Relaxed structures from a DFT study of interstitial Al in CdTe (F-43m)

They can include metastable forms and reference structures, such as a clean host or a free molecule. Learned potentials proposed many of the starting structures, and made any amorphous part.

A periodic cell (AlCd27Te27, charge +3), relaxed in r2SCAN+rVV10:
55
Lattice="9.7754 0 -9.7754 0 9.7754 -9.7754 9.7754 9.7754 0" pbc="T T T"
Te 11.49 11.417 -17.899
Te 14.708 14.639 -17.942
Te 17.941 17.866 -17.946
Te 11.423 8.105 -14.659
Te 14.698 11.369 -14.703
Te 17.939 14.64 -14.713
Te 8.182 11.406 -14.587
Te 11.49 14.727 -14.584
Te 14.58 17.838 -14.579
Cd 6.726 6.533 -13.046
Cd 9.827 9.713 -13.033
Cd 13.039 12.818 -13.038
Al 13.033 16.308 -13.027
Te 17.898 11.414 -11.491
Te 14.585 14.723 -11.495
Te 11.467 17.812 -11.469
Te 11.42 4.86 -11.424
Te 14.656 8.104 -11.431
Te 8.176 8.163 -11.367
Te 4.919 11.396 -11.36
Te 11.388 11.352 -11.382
Te 8.127 14.597 -11.376
Cd 9.84 6.509 -9.831
Cd 13.046 9.713 -9.822
Cd 6.547 9.785 -9.752
Cd 9.782 13.001 -9.774
Cd 9.593 0.244 -9.59
Cd 6.662 3.146 -9.642
Cd 3.257 6.507 -9.563
Te 8.158 4.961 -8.15
Te 11.375 8.164 -8.175
Te 14.599 11.4 -8.178
Te 4.925 8.163 -8.126
Te 8.152 11.4 -8.147
Te 11.381 14.599 -8.126
Cd 6.754 0.241 -6.74
Cd 13.052 6.535 -6.72
Cd 9.659 3.155 -6.641
Cd 3.253 3.266 -6.473
Cd 0.047 6.514 -6.506
Cd 6.475 6.512 -6.475
Cd 3.266 9.723 -6.475
Cd 9.76 9.781 -6.541
Cd 6.534 13.022 -6.534
Te 4.886 4.86 -4.887
Te 8.125 8.162 -4.928
Te 11.361 11.399 -4.92
Cd 0.026 3.305 -3.291
Cd 3.265 6.484 -3.269
Cd 6.476 9.725 -3.268
Cd 3.237 0.194 -3.238
Cd 6.472 3.27 -3.246
Cd 9.559 6.51 -3.25
Cd 3.289 3.304 -0.029
Cd 6.503 6.514 -0.048

A periodic cell (AlCd27Te27, charge -1), relaxed in r2SCAN+rVV10 with forces of up to 0.12 eV/Å left:
55
Lattice="9.7754 0 -9.7754 0 9.7754 -9.7754 9.7754 9.7754 0" pbc="T T T"
Te 14.768 14.69 -18.023
Te 17.956 17.945 -17.956
Te 11.412 11.483 -17.893
Cd 13.04 9.852 -16.27
Cd 9.761 13.08 -16.226
Te 18.083 14.655 -14.765
Te 11.418 8.174 -14.672
Te 8.127 11.397 -14.664
Al 14.622 14.804 -14.659
Te 14.627 18.127 -14.68
Te 14.666 11.475 -14.633
Te 11.281 14.689 -14.528
Cd 16.24 16.256 -13.077
Cd 13.026 6.558 -13.015
Cd 9.71 9.734 -13.049
Cd 16.293 9.841 -13.009
Cd 12.913 13.004 -12.888
Te 11.408 4.899 -11.391
Te 8.089 8.076 -11.436
Te 14.664 8.182 -11.404
Te 11.329 11.29 -11.355
Te 4.861 11.391 -11.401
Te 17.916 11.477 -11.391
Te 8.12 14.595 -11.391
Te 11.351 17.94 -11.342
Te 14.539 14.653 -11.237
Cd 9.777 0.101 -9.754
Cd 13.077 3.305 -9.77
Cd 9.74 6.516 -9.78
Cd 6.474 9.733 -9.812
Cd 9.756 13.011 -9.751
Cd 6.48 3.285 -9.734
Cd 3.169 6.539 -9.685
Cd 13.042 9.765 -9.719
Te 8.153 11.29 -8.179
Te 8.127 4.895 -8.113
Te 11.373 8.111 -8.139
Te 4.855 8.163 -8.109
Te 14.656 11.405 -8.122
Te 11.399 14.595 -8.123
Cd 6.559 0.022 -6.57
Cd 0.07 6.553 -6.585
Cd 6.628 13.026 -6.599
Cd 3.268 3.258 -6.477
Cd 13.017 6.55 -6.506
Cd 6.513 6.558 -6.494
Cd 9.791 9.766 -6.473
Te 4.879 4.905 -4.867
Te 11.405 11.398 -4.87
Te 8.122 8.17 -4.845
Cd 6.489 3.244 -3.258
Cd 0.026 3.287 -3.273
Cd 3.184 0.01 -3.195
Cd 9.683 6.537 -3.159
Cd 6.574 6.552 -0.069

A periodic cell (AlCd27Te27, atomic moments summing to 0.5 μB), relaxed in r2SCAN+rVV10:
55
Lattice="9.7754 0 -9.7754 0 9.7754 -9.7754 9.7754 9.7754 0" pbc="T T T"
Te 14.73 14.675 -17.992
Te 11.402 11.454 -17.9
Te 17.935 17.944 -17.935
Cd 13.025 9.831 -16.276
Te 11.408 8.174 -14.66
Te 8.12 11.411 -14.654
Te 18.025 14.655 -14.736
Te 14.64 18.036 -14.661
Te 14.659 11.454 -14.635
Te 11.308 14.676 -14.569
Al 14.655 14.708 -14.639
Cd 9.72 9.759 -13.052
Cd 9.788 3.275 -13.033
Cd 13.019 6.551 -13.019
Cd 16.293 9.819 -13.006
Cd 16.282 16.286 -13.023
Cd 12.905 12.987 -12.893
Te 11.399 4.898 -11.396
Te 8.116 8.11 -11.405
Te 14.654 8.173 -11.406
Te 4.868 11.406 -11.399
Te 17.91 11.45 -11.392
Te 8.125 14.639 -11.396
Te 11.367 17.941 -11.372
Te 11.326 11.312 -11.339
Te 14.565 14.655 -11.279
Cd 9.772 0.067 -9.759
Cd 13.042 3.288 -9.772
Cd 9.753 6.509 -9.767
Cd 6.474 9.76 -9.799
Cd 9.764 13.063 -9.755
Cd 6.493 3.273 -9.739
Cd 3.194 6.563 -9.704
Cd 13.05 9.77 -9.726
Te 8.181 11.313 -8.191
Te 8.125 4.895 -8.121
Te 11.38 8.125 -8.139
Te 4.866 8.172 -8.114
Te 14.65 11.409 -8.119
Te 11.406 14.638 -8.123
Cd 0.05 6.56 -6.558
Cd 6.626 12.99 -6.612
Cd 6.539 0.028 -6.543
Cd 3.265 3.277 -6.484
Cd 9.753 3.285 -6.481
Cd 6.504 6.548 -6.501
Cd 13.006 6.544 -6.521
Cd 9.795 9.771 -6.471
Te 4.877 4.91 -4.868
Te 8.116 8.172 -4.869
Te 11.405 11.409 -4.875
Cd 6.49 3.271 -3.252
Cd 3.209 0.028 -3.215
Cd 9.7 6.56 -3.198
Cd 6.552 6.563 -0.045

A periodic cell (AlCd27Te27, charge +2, atomic moments summing to 0.5 μB), relaxed in r2SCAN+rVV10:
55
Lattice="9.7754 0 -9.7754 0 9.7754 -9.7754 9.7754 9.7754 0" pbc="T T T"
Te 11.453 11.408 -17.916
Te 14.701 14.643 -17.948
Te 17.933 17.905 -17.934
Te 11.419 8.114 -14.662
Te 14.694 11.366 -14.696
Te 17.945 14.643 -14.705
Te 8.164 11.396 -14.626
Te 11.447 14.682 -14.631
Te 14.641 17.892 -14.641
Cd 6.686 6.53 -13.05
Cd 9.789 3.287 -13.045
Cd 9.81 9.743 -13.049
Cd 16.274 9.751 -13.024
Cd 13.045 12.862 -13.043
Al 13.04 16.318 -13.033
Te 17.915 11.408 -11.451
Te 14.635 14.677 -11.453
Te 11.415 4.87 -11.419
Te 14.662 8.114 -11.423
Te 8.175 8.162 -11.382
Te 4.918 11.402 -11.369
Te 11.396 11.36 -11.391
Te 8.129 14.615 -11.377
Te 11.421 17.871 -11.424
Cd 9.819 6.511 -9.812
Cd 13.062 9.744 -9.804
Cd 6.542 9.779 -9.755
Cd 9.785 13.009 -9.778
Cd 9.699 0.106 -9.7
Cd 6.604 3.187 -9.696
Cd 3.257 6.505 -9.616
Te 8.154 4.94 -8.151
Te 11.389 8.162 -8.174
Te 14.635 11.395 -8.161
Te 4.912 8.157 -8.13
Te 8.151 11.403 -8.144
Te 11.382 14.616 -8.13
Cd 13.054 6.528 -6.679
Cd 6.612 0.09 -6.605
Cd 9.699 3.186 -6.6
Cd 3.263 3.261 -6.5
Cd 0.025 6.534 -6.522
Cd 6.488 6.509 -6.487
Cd 3.25 9.748 -6.496
Cd 9.766 9.777 -6.534
Cd 6.524 13.032 -6.525
Te 4.887 4.86 -4.887
Te 8.127 8.158 -4.913
Te 11.372 11.405 -4.915
Cd 6.501 3.263 -3.257
Cd 3.267 6.494 -3.267
Cd 3.248 0.157 -3.244
Cd 9.609 6.51 -3.248
Cd 3.271 3.288 -0.017
Cd 6.521 6.536 -0.023

A periodic cell (AlCd27Te27, charge +2, atomic moments summing to 0.6 μB), relaxed in r2SCAN+rVV10:
55
Lattice="9.7754 0 -9.7754 0 9.7754 -9.7754 9.7754 9.7754 0" pbc="T T T"
Te 11.401 11.339 -17.98
Te 14.701 14.633 -17.981
Te 17.955 17.86 -17.978
Cd 16.325 19.492 -16.358
Cd 9.785 12.999 -16.299
Cd 13.06 16.252 -16.284
Te 11.366 8.034 -14.653
Te 8.172 11.319 -14.722
Te 14.705 11.325 -14.681
Te 11.444 14.588 -14.706
Te 18.001 14.664 -14.661
Te 14.72 17.864 -14.704
Cd 6.603 12.98 -13.094
Cd 13.056 12.997 -13.061
Cd 9.82 16.226 -13.083
Cd 13.073 19.459 -13.077
Cd 9.796 9.783 -13.045
Cd 16.298 16.266 -13.037
Te 11.32 4.942 -11.554
Te 17.956 11.339 -11.454
Te 8.193 14.587 -11.452
Te 11.447 17.838 -11.453
Te 14.7 8.085 -11.448
Te 5.006 11.271 -11.375
Te 11.471 11.325 -11.439
Te 14.72 14.58 -11.449
Te 8.087 8.193 -11.338
Cd 12.87 3.41 -9.902
Cd 9.85 12.985 -9.862
Cd 13.073 16.207 -9.857
Cd 6.595 16.264 -9.867
Cd 9.79 19.457 -9.869
Al 6.547 9.71 -9.805
Cd 13.107 9.732 -9.804
Cd 16.33 12.961 -9.816
Cd 9.783 6.519 -9.741
Te 5.014 8.113 -8.264
Te 8.147 11.243 -8.282
Te 8.185 4.803 -8.203
Te 11.48 8.088 -8.185
Te 14.71 11.347 -8.182
Cd 4.765 11.482 -8.167
Te 11.457 14.585 -8.193
Cd 13.083 12.971 -6.564
Cd 9.815 16.237 -6.625
Cd 6.602 6.422 -6.54
Cd 3.197 9.635 -6.451
Cd 9.846 9.677 -6.542
Cd 6.638 13.058 -6.468
Te 4.932 4.802 -4.931
Te 8.192 8.071 -4.933
Te 11.461 11.331 -4.93
Cd 3.359 6.482 -3.327
Cd 6.587 9.685 -3.283
Cd 9.798 12.918 -3.326

A periodic cell (AlCd27Te27, charge +1), relaxed in r2SCAN+rVV10:
55
Lattice="9.7754 0 -9.7754 0 9.7754 -9.7754 9.7754 9.7754 0" pbc="T T T"
Cd 13.067 13.061 -19.514
Cd 16.307 16.295 -19.535
Te 11.44 11.391 -17.918
Te 14.7 14.66 -17.897
Te 17.957 17.904 -17.921
Cd 13.074 9.802 -16.269
Cd 9.87 13.022 -16.269
Cd 16.324 13.053 -16.258
Cd 13.065 16.289 -16.292
Cd 16.298 19.456 -16.286
Cd 9.793 6.546 -16.248
Te 11.439 8.162 -14.654
Te 8.18 11.337 -14.626
Te 14.7 11.408 -14.648
Te 11.439 14.665 -14.644
Te 17.957 14.663 -14.642
Te 14.673 17.89 -14.629
Cd 9.8 3.293 -12.998
Cd 6.573 6.524 -13.02
Cd 13.007 6.577 -12.957
Cd 9.862 9.724 -12.952
Cd 3.297 9.777 -13.014
Cd 13.083 13.045 -13.031
Cd 9.818 16.299 -13.013
Cd 6.545 13.021 -12.922
Te 11.441 4.892 -11.378
Te 8.155 8.157 -11.38
Te 14.706 8.16 -11.384
Te 4.894 11.388 -11.362
Te 17.971 11.386 -11.4
Te 11.423 11.463 -11.385
Te 8.179 14.677 -11.383
Te 14.686 14.68 -11.402
Te 11.434 17.92 -11.392
Cd 16.313 13.022 -9.855
Cd 3.287 6.534 -9.768
Cd 9.865 6.582 -9.823
Cd 12.983 9.729 -9.821
Cd 0.039 9.771 -9.757
Cd 6.561 9.806 -9.738
Cd 9.783 13.056 -9.729
Te 8.216 4.897 -8.187
Te 14.648 11.354 -8.155
Te 4.904 8.159 -8.143
Te 11.427 8.152 -8.105
Te 8.171 11.416 -8.109
Te 11.411 14.701 -8.138
Al 6.548 3.319 -6.494
Cd 6.552 6.613 -6.513
Cd 9.797 9.798 -6.495
Cd 12.932 13.051 -6.483
Te 8.188 8.147 -4.857
Te 4.867 4.905 -4.828
Te 11.41 11.388 -4.836
Cd 6.544 9.792 -3.248

A periodic cell (AlCd27Te27, charge +1), relaxed in r2SCAN+rVV10:
55
Lattice="9.7754 0 -9.7754 0 9.7754 -9.7754 9.7754 9.7754 0" pbc="T T T"
Te 11.448 11.308 -17.978
Te 14.729 14.601 -18.001
Te 17.972 17.849 -17.988
Cd 16.335 19.486 -16.369
Cd 9.854 12.984 -16.348
Cd 13.083 16.209 -16.346
Te 8.209 11.326 -14.771
Te 14.714 11.301 -14.712
Te 11.456 14.596 -14.715
Te 14.719 17.838 -14.747
Te 11.289 8.048 -14.562
Te 17.956 14.698 -14.596
Cd 13.09 12.979 -13.111
Cd 9.829 16.25 -13.09
Cd 13.078 19.461 -13.144
Cd 6.532 6.595 -12.954
Cd 9.672 9.784 -12.942
Te 5.011 11.316 -11.57
Te 14.716 8.067 -11.46
Te 11.503 11.318 -11.476
Te 17.97 11.318 -11.458
Te 8.212 14.581 -11.482
Te 14.726 14.565 -11.473
Te 11.483 17.841 -11.469
Te 11.319 4.928 -11.449
Te 7.916 8.356 -11.182
Cd 9.917 13 -9.897
Cd 6.605 16.239 -9.867
Cd 13.065 16.157 -9.862
Cd 9.828 19.457 -9.86
Cd 9.683 6.597 -9.789
Cd 13.108 9.71 -9.817
Cd 16.341 12.956 -9.827
Al 6.271 9.984 -9.549
Te 8.294 11.3 -8.284
Te 8.206 4.785 -8.211
Te 4.956 7.965 -8.212
Te 11.479 8.062 -8.208
Te 14.706 11.343 -8.193
Te 11.433 14.602 -8.167
Cd 4.738 11.457 -8.014
Cd 9.877 9.68 -6.565
Cd 13.075 12.969 -6.568
Cd 9.792 16.238 -6.566
Cd 6.602 6.375 -6.546
Cd 6.756 13.042 -6.528
Cd 3.189 9.492 -6.446
Te 8.199 8.063 -4.969
Te 4.89 4.83 -4.928
Te 11.432 11.356 -4.926
Cd 6.629 3.236 -3.414
Cd 3.292 6.465 -3.279
Cd 6.595 9.677 -3.306
Cd 9.804 12.97 -3.295
Cd 3.257 3.278 -0.25

A periodic cell (AlCd27Te27, charge +1, atomic moments summing to 1.1 μB), relaxed in r2SCAN+rVV10 with forces of up to 0.10 eV/Å left:
55
Lattice="9.7754 0 -9.7754 0 9.7754 -9.7754 9.7754 9.7754 0" pbc="T T T"
Te 11.43 11.322 -17.959
Te 14.707 14.625 -17.983
Te 17.964 17.856 -17.976
Cd 16.346 19.502 -16.358
Cd 9.813 13.004 -16.332
Cd 13.071 16.263 -16.326
Cd 12.91 9.546 -16.182
Te 14.688 11.318 -14.699
Te 8.18 11.355 -14.736
Te 11.459 14.605 -14.723
Te 14.72 17.875 -14.721
Te 11.309 8.003 -14.573
Te 18.001 14.659 -14.634
Cd 6.587 12.993 -13.107
Cd 13.073 13.008 -13.076
Cd 9.839 16.242 -13.099
Cd 13.096 19.488 -13.078
Cd 9.777 9.809 -13.039
Cd 16.296 16.278 -13.041
Te 11.351 4.905 -11.503
Te 14.712 8.087 -11.451
Te 8.202 14.606 -11.474
Te 11.466 17.85 -11.461
Te 8.148 8.159 -11.403
Te 5.004 11.302 -11.375
Te 17.96 11.327 -11.449
Te 11.474 11.358 -11.446
Te 14.717 14.593 -11.439
Cd 12.946 3.328 -9.919
Cd 9.833 12.991 -9.86
Cd 6.595 16.252 -9.858
Cd 9.818 19.459 -9.853
Cd 9.78 6.505 -9.769
Al 6.552 9.662 -9.841
Cd 13.093 9.728 -9.829
Cd 16.334 12.958 -9.817
Cd 13.071 16.217 -9.829
Te 8.108 11.286 -8.284
Te 8.176 4.816 -8.201
Te 4.957 8.141 -8.22
Te 11.464 8.099 -8.2
Te 14.705 11.336 -8.193
Te 11.441 14.587 -8.189
Cd 4.778 11.407 -8.064
Cd 6.569 6.438 -6.554
Cd 9.815 9.709 -6.583
Cd 13.075 12.964 -6.567
Cd 9.811 16.231 -6.599
Cd 6.638 13.087 -6.458
Te 8.198 8.076 -4.953
Te 4.915 4.815 -4.939
Te 11.444 11.327 -4.938
Cd 3.341 6.46 -3.296
Cd 6.59 9.688 -3.305
Cd 9.815 12.929 -3.302

A periodic cell (AlCd27Te27, charge +2, atomic moments summing to 0.5 μB), relaxed in r2SCAN+rVV10 with forces of up to 0.10 eV/Å left:
55
Lattice="9.7754 0 -9.7754 0 9.7754 -9.7754 9.7754 9.7754 0" pbc="T T T"
Te 14.623 14.731 -17.967
Te 11.429 11.485 -17.928
Te 17.91 17.946 -17.927
Te 8.155 11.449 -14.668
Te 17.886 14.624 -14.694
Te 11.408 14.717 -14.693
Te 14.658 17.958 -14.703
Te 11.419 8.179 -14.634
Te 14.718 11.436 -14.625
Cd 6.531 6.671 -13.059
Cd 9.763 9.838 -13.051
Cd 12.895 13.062 -13.041
Al 16.349 13.06 -13.031
Cd 9.78 16.3 -13.019
Te 11.418 4.954 -11.397
Te 8.167 8.187 -11.412
Te 14.643 8.153 -11.375
Te 4.902 11.444 -11.43
Te 11.386 11.415 -11.39
Te 17.929 11.434 -11.442
Te 14.72 14.625 -11.437
Te 8.156 14.685 -11.407
Te 11.443 17.932 -11.446
Cd 9.792 6.593 -9.779
Cd 6.507 9.822 -9.824
Cd 13.036 9.829 -9.774
Cd 9.77 13.082 -9.784
Cd 3.212 6.594 -9.71
Cd 0.134 9.698 -9.686
Cd 6.559 3.273 -9.61
Te 4.94 8.165 -8.159
Te 11.405 8.203 -8.155
Te 8.16 11.4 -8.191
Te 8.196 4.951 -8.136
Te 14.662 11.404 -8.125
Te 11.424 14.658 -8.149
Cd 6.468 13.04 -6.729
Cd 0.103 6.621 -6.602
Cd 3.2 9.723 -6.607
Cd 6.549 0.054 -6.498
Cd 3.301 3.305 -6.499
Cd 9.773 3.301 -6.501
Cd 6.532 6.54 -6.501
Cd 13.018 6.586 -6.54
Cd 9.779 9.828 -6.526
Te 4.913 4.916 -4.887
Te 8.199 8.143 -4.913
Te 11.443 11.405 -4.921
Cd 3.303 0.048 -3.27
Cd 0.17 3.306 -3.29
Cd 6.538 3.307 -3.262
Cd 3.293 6.537 -3.272
Cd 6.546 9.619 -3.248
Cd 3.283 3.298 -0.052
Cd 6.542 6.54 -0.022

A periodic cell (AlCd27Te27, charge +1), relaxed in r2SCAN+rVV10:
55
Lattice="9.7754 0 -9.7754 0 9.7754 -9.7754 9.7754 9.7754 0" pbc="T T T"
Te 14.625 14.681 -17.953
Te 11.413 11.392 -17.913
Te 17.931 17.923 -17.921
Cd 16.264 13.105 -16.384
Cd 6.536 9.782 -16.29
Cd 9.779 13.028 -16.292
Cd 13.043 16.286 -16.238
Te 11.406 8.145 -14.67
Te 8.153 11.399 -14.665
Te 11.396 14.647 -14.661
Te 17.922 14.673 -14.665
Te 14.677 17.922 -14.668
Te 14.669 11.402 -14.629
Cd 9.848 3.336 -12.965
Cd 6.495 6.532 -13.018
Cd 3.268 9.767 -13.034
Cd 9.771 9.772 -13.046
Cd 6.524 13.03 -13.04
Cd 13.018 13.059 -13.009
Cd 9.785 16.282 -13.024
Cd 16.182 9.666 -12.907
Te 11.441 4.911 -11.362
Te 8.144 8.14 -11.418
Te 4.892 11.393 -11.416
Te 11.399 11.392 -11.427
Te 17.89 11.397 -11.388
Te 8.144 14.652 -11.414
Te 14.651 14.67 -11.397
Te 11.399 17.923 -11.416
Te 14.595 8.062 -11.336
Cd 9.724 6.514 -9.78
Cd 3.258 6.554 -9.776
Cd 0.017 9.778 -9.771
Cd 6.513 9.77 -9.788
Cd 13.027 9.825 -9.771
Cd 3.266 12.988 -9.776
Cd 9.814 13.062 -9.814
Cd 6.563 16.284 -9.756
Cd 6.484 3.291 -9.748
Te 11.46 8.069 -8.198
Te 8.184 11.392 -8.179
Te 11.411 14.668 -8.162
Te 8.146 4.875 -8.136
Te 4.897 8.15 -8.146
Te 14.673 11.392 -8.138
Cd 3.282 3.288 -6.55
Cd 9.88 9.687 -6.617
Cd 0.023 6.536 -6.537
Cd 6.509 6.517 -6.526
Cd 3.276 9.776 -6.512
Te 4.897 4.875 -4.893
Te 8.145 8.138 -4.883
Al 8.135 11.354 -4.865
Te 11.422 11.4 -4.914
Cd 3.249 6.507 -3.307

A periodic cell (AlCd27Te27, charge +1), relaxed in r2SCAN+rVV10 with forces of up to 0.11 eV/Å left:
55
Lattice="9.7754 0 -9.7754 0 9.7754 -9.7754 9.7754 9.7754 0" pbc="T T T"
Te 11.464 11.425 -17.895
Te 14.657 14.669 -17.942
Te 17.933 17.933 -17.93
Cd 9.785 13.058 -16.251
Cd 12.917 9.64 -16.138
Te 8.141 11.393 -14.685
Te 17.891 14.644 -14.659
Te 14.659 17.932 -14.68
Te 11.293 8.053 -14.6
Te 14.622 11.371 -14.633
Te 11.412 14.677 -14.647
Cd 16.215 16.268 -13.058
Cd 9.734 9.805 -13.009
Cd 13.001 13.048 -13.003
Te 11.298 4.942 -11.49
Te 8.144 8.066 -11.455
Te 14.661 8.132 -11.397
Te 4.918 11.417 -11.413
Te 11.403 11.379 -11.403
Te 17.928 11.383 -11.385
Te 14.653 14.641 -11.387
Te 8.163 14.671 -11.415
Te 11.428 17.928 -11.405
Cd 12.972 3.418 -9.937
Cd 6.522 3.253 -9.769
Cd 6.603 9.704 -9.838
Cd 0.052 9.785 -9.763
Cd 13.039 9.775 -9.775
Cd 9.807 13.057 -9.809
Cd 6.55 16.314 -9.785
Cd 13.026 16.29 -9.777
Cd 9.747 6.529 -9.724
Te 11.414 8.132 -8.155
Te 8.188 11.384 -8.182
Te 14.653 11.398 -8.157
Te 8.144 4.862 -8.131
Te 4.884 8.126 -8.117
Al 4.758 11.327 -8.14
Te 11.404 14.656 -8.148
Cd 9.725 16.25 -6.556
Cd 6.545 6.497 -6.478
Cd 13.027 6.535 -6.507
Cd 9.808 9.769 -6.522
Cd 16.286 9.786 -6.542
Cd 6.555 13.027 -6.506
Cd 13.034 13.036 -6.529
Te 4.879 4.873 -4.891
Te 8.156 8.16 -4.893
Te 11.412 11.401 -4.895
Cd 3.265 0.017 -3.261
Cd 6.559 3.29 -3.29
Cd 3.292 6.523 -3.26
Cd 9.78 6.554 -3.256
Cd 9.735 12.978 -3.289
Cd 6.531 9.755 -3.231

A periodic cell (AlCd27Te27, atomic moments summing to 0.5 μB), relaxed in r2SCAN+rVV10 with forces of up to 0.11 eV/Å left:
55
Lattice="9.7754 0 -9.7754 0 9.7754 -9.7754 9.7754 9.7754 0" pbc="T T T"
Cd 9.754 9.791 -19.51
Te 11.387 11.411 -17.924
Te 14.639 14.689 -17.906
Te 17.894 17.943 -17.887
Cd 12.972 9.818 -16.262
Cd 9.8 13.056 -16.29
Cd 16.269 13.061 -16.292
Cd 9.719 6.563 -16.218
Te 14.636 11.422 -14.676
Te 11.4 14.691 -14.651
Te 17.899 14.652 -14.661
Te 14.654 17.961 -14.657
Te 11.382 8.177 -14.617
Te 8.142 11.465 -14.638
Cd 6.556 6.566 -13.078
Cd 9.738 3.289 -13.016
Cd 12.968 6.551 -12.951
Cd 3.255 9.786 -13.001
Cd 9.774 9.848 -13.012
Cd 6.491 13.058 -12.977
Cd 13.048 13.079 -13.033
Te 17.911 11.311 -11.474
Te 14.729 14.702 -11.473
Te 11.388 4.855 -11.392
Te 8.161 8.18 -11.414
Te 14.636 8.171 -11.369
Te 4.857 11.411 -11.387
Te 11.408 11.466 -11.383
Te 8.132 14.678 -11.369
Te 11.321 17.924 -11.438
Cd 6.639 3.235 -9.866
Cd 9.829 6.563 -9.824
Cd 16.28 6.556 -9.753
Cd 6.534 9.825 -9.806
Cd 13.03 9.844 -9.753
Cd 12.971 16.38 -9.832
Cd 13.03 3.279 -9.75
Cd 9.773 13.079 -9.728
Al 4.777 4.889 -8.198
Te 8.28 4.873 -8.23
Te 4.824 8.294 -8.19
Te 11.408 8.178 -8.146
Te 8.118 11.426 -8.143
Te 14.664 11.466 -8.11
Te 11.329 14.688 -8.036
Cd 6.412 6.438 -6.604
Cd 6.526 0.054 -6.479
Cd 13.024 6.567 -6.498
Cd 9.679 9.729 -6.548
Cd 12.898 12.976 -6.34
Te 8.027 8.061 -4.97
Te 11.283 11.3 -4.84
Te 4.774 4.859 -4.731
Cd 9.696 6.523 -3.299
Cd 6.45 9.735 -3.321

A periodic cell (AlCd27Te27, charge +1), relaxed in r2SCAN+rVV10:
55
Lattice="9.7754 0 -9.7754 0 9.7754 -9.7754 9.7754 9.7754 0" pbc="T T T"
Te 11.433 11.407 -17.925
Te 14.692 14.648 -17.943
Te 17.931 17.923 -17.929
Cd 13.027 9.772 -16.288
Te 11.418 8.128 -14.667
Te 14.684 11.379 -14.683
Te 11.382 14.608 -14.692
Te 17.942 14.646 -14.694
Te 14.711 17.933 -14.715
Te 8.153 11.397 -14.645
Cd 9.795 9.762 -13.055
Cd 6.615 6.511 -13.039
Cd 16.291 9.774 -13.02
Cd 13.037 12.932 -13.039
Al 13.046 16.345 -13.029
Te 11.414 4.874 -11.415
Te 8.165 8.149 -11.401
Te 14.666 8.128 -11.418
Te 4.905 11.391 -11.388
Te 11.4 11.368 -11.396
Te 17.925 11.409 -11.427
Te 8.136 14.633 -11.384
Te 14.693 14.604 -11.39
Te 11.355 17.926 -11.364
Cd 9.809 6.519 -9.797
Cd 16.304 6.545 -9.783
Cd 6.534 9.772 -9.766
Cd 13.066 9.766 -9.788
Cd 9.782 13.016 -9.779
Cd 9.719 0.068 -9.722
Cd 6.584 3.201 -9.716
Cd 3.264 6.503 -9.687
Te 8.154 4.93 -8.152
Te 11.407 8.154 -8.162
Te 14.653 11.4 -8.151
Te 4.899 8.149 -8.138
Te 8.15 11.394 -8.146
Te 11.388 14.633 -8.139
Cd 6.585 0.055 -6.582
Cd 9.714 3.198 -6.583
Cd 13.039 6.507 -6.611
Cd 3.263 3.258 -6.512
Cd 0.013 6.541 -6.527
Cd 6.502 6.513 -6.498
Cd 9.773 9.772 -6.526
Cd 6.524 13.033 -6.523
Te 4.888 4.866 -4.886
Te 8.136 8.151 -4.899
Te 11.39 11.394 -4.903
Cd 3.259 0.075 -3.256
Cd 0.009 3.272 -3.264
Cd 6.514 3.258 -3.258
Cd 3.267 6.507 -3.264
Cd 9.682 6.502 -3.263
Cd 3.267 3.271 -0.01

A periodic cell (AlCd27Te27, atomic moments summing to 0.5 μB), relaxed in r2SCAN+rVV10:
55
Lattice="9.7754 0 -9.7754 0 9.7754 -9.7754 9.7754 9.7754 0" pbc="T T T"
Te 11.454 11.309 -17.972
Te 14.728 14.616 -18
Te 17.973 17.848 -17.983
Cd 9.849 12.977 -16.353
Cd 16.34 19.489 -16.36
Cd 13.086 16.22 -16.348
Te 8.211 11.332 -14.761
Te 14.707 11.305 -14.714
Te 11.461 14.596 -14.72
Te 14.72 17.844 -14.736
Te 11.289 8.04 -14.557
Te 17.961 14.688 -14.606
Cd 13.094 12.975 -13.107
Cd 9.837 16.25 -13.096
Cd 13.09 19.476 -13.129
Cd 6.556 6.585 -12.959
Cd 9.68 9.747 -12.954
Te 11.324 4.924 -11.454
Te 14.714 8.072 -11.46
Te 4.997 11.344 -11.537
Te 11.494 11.326 -11.481
Te 17.97 11.319 -11.459
Te 8.219 14.588 -11.486
Te 14.725 14.57 -11.47
Te 11.483 17.844 -11.467
Te 7.951 8.328 -11.216
Cd 9.91 12.992 -9.892
Cd 6.604 16.24 -9.868
Cd 9.833 19.463 -9.851
Cd 9.689 6.588 -9.814
Cd 13.096 9.713 -9.825
Cd 16.342 12.96 -9.826
Cd 13.071 16.163 -9.848
Al 6.288 9.942 -9.57
Te 8.269 11.326 -8.273
Te 8.207 4.792 -8.21
Te 4.93 7.981 -8.186
Te 11.474 8.067 -8.207
Te 14.708 11.335 -8.199
Te 11.432 14.598 -8.173
Cd 4.75 11.442 -8.026
Cd 6.59 6.381 -6.553
Cd 9.865 9.693 -6.578
Cd 13.078 12.967 -6.571
Cd 9.801 16.234 -6.556
Cd 6.733 13.043 -6.52
Cd 3.183 9.484 -6.443
Te 8.203 8.067 -4.968
Te 4.895 4.827 -4.929
Te 11.434 11.351 -4.931
Cd 6.616 3.227 -3.405
Cd 3.286 6.458 -3.286
Cd 6.588 9.683 -3.313
Cd 9.809 12.972 -3.298
Cd 3.243 3.283 -0.229
